| Crystal | Symmetry | System | Theory | Atomic volume [Å3/atom] | measured |
|---|---|---|---|---|---|
| fcc Hf | - | - | DFT-PBEsol | 21.5 | Hf (P63/mmc): volume 22.35 Å³/atom (diffraction) |
| Cd2SeTe | P3m1 | - | PET-MAD-S 1.6+D3(BJ) (machine-learned potential) | 31.4 | - |
| KInS<sub>2</sub> | R-3m | +1.5% equibiaxial strain in (0001) | DFT-PBEsol | 24.0 | unstrained KInS2 (C2/c): volume 27.91 Å³/atom (diffraction) |
| tausonite (SrTiO<sub>3</sub>) | - | +2.4% [110] uniaxial strain | MACE-MPA-0 (machine-learned potential) | 12.4 | unstrained SrTiO3 (Pm-3m): volume 11.85 Å³/atom (diffraction) |
| Pb<sub>3</sub>C<sub>2</sub>Ge | P3m1 | - | rev-vdW-DF2 | 22.9 | - |
| Na<sub>2</sub>TaNbO<sub>6</sub> | R3 | +1% equibiaxial strain in (0001) | DFT-r2SCAN | 12.0 | - |
| Lu<sub>2</sub>GaAlO<sub>6</sub> | Cm | - | DFT-PBEsol | 11.9 | - |
| Zn<sub>2</sub>SnGeO<sub>6</sub> | R3 | -1.5% equibiaxial strain in (0001) | DFT-PBE | 10.6 | - |